DFT results

SiSn (space group R-3m) by GFN1-xTB (tight binding) -> volume 26.5 Å^3/atom
TaMo2 (space group I4/mmm) by PET-OMAD-S (machine-learned potential) -> volume 16.0 Å^3/atom
antiperovskite Na3OI by PBEsol -> volume 20.4 Å^3/atom
Sr2CaNSb (space group P4/mmm) by PBEsol -> volume 25.6 Å^3/atom
tetragonal PbTiO3 (space group P4mm), -1% biaxial strain in the (001) plane by PBEsol -> volume 12.9 Å^3/atom [lab value: unstrained PbTiO3 (P4mm): volume = 12.67 Å³/atom (158 K, diffraction)]
ZrO2 (space group P42/nmc), (001) in-plane biaxial strain of +3% by rVV10 -> volume 12.2 Å^3/atom [lab value: unstrained ZrO2 (P42/nmc): volume = 11.13 Å³/atom (diffraction)]
AgAl3 (space group P63/mmc) by r2SCAN -> volume 17.9 Å^3/atom
L12 TiPd3, under uniaxial strain of -1.6% in the [001] direction by PBEsol -> volume 14.4 Å^3/atom [lab value: unstrained TiPd3 (Pm-3m): volume = 13.94 Å³/atom (diffraction)]
Au4Al3Ga5 (space group P-43m) by PBEsol -> volume 18.3 Å^3/atom
Pb2SnS2Se (space group P-3m1) by rev-vdW-DF2 -> volume 27.7 Å^3/atom
Ta2Ag (space group P-3m1) by LDA -> volume 17.0 Å^3/atom
wurtzite InN (space group P63mc), at 15 GPa by MACE-MPA-0 (machine-learned potential) -> volume 14.6 Å^3/atom [lab value: InN (P63mc) at ambient pressure: volume = 15.39 Å³/atom (diffraction)]
V3S2 (space group R32) by PBEsol -> volume 13.8 Å^3/atom
Cs3KCl4 (space group Pm-3m) by PET-OMAD-S (machine-learned potential) -> volume 39.0 Å^3/atom
rock-salt TiC, under uniaxial strain of -1% in the [111] direction by r2SCAN -> volume 10.1 Å^3/atom [lab value: unstrained TiC (Fm-3m): volume = 10.13 Å³/atom (diffraction)]
L12 ScAl3 (space group Pm-3m), (110) in-plane biaxial strain of -1.5% by revPBE -> volume 17.2 Å^3/atom
rock-salt PbTe (space group Fm-3m) by GFN1-xTB (tight binding) -> volume 30.2 Å^3/atom [lab value: volume = 29.18 Å³/atom (diffraction)]
AgMgPdSn (space group F-43m) by optB88-vdW -> volume 18.5 Å^3/atom
zinc-blende BP (space group F-43m), (001) in-plane biaxial strain of -1.2% by GFN1-xTB (tight binding) -> volume 11.8 Å^3/atom [lab value: unstrained BP (F-43m): volume = 11.77 Å³/atom (diffraction)]
Na2HgO2 (space group I4/mmm) by PBEsol -> volume 15.4 Å^3/atom [lab value: volume = 15.58 Å³/atom (diffraction)]
CsNaF2 (space group P4/mmm) by PBE -> volume 22.8 Å^3/atom
rock-salt ScN (space group Fm-3m) by r2SCAN -> volume 11.4 Å^3/atom [lab value: volume = 10.94 Å³/atom (diffraction)]
HfAlB4 (space group Pmmm) by PBEsol -> volume 9.1 Å^3/atom
B2 TaMo, periodic 1/1 multilayer by r2SCAN -> volume 16.6 Å^3/atom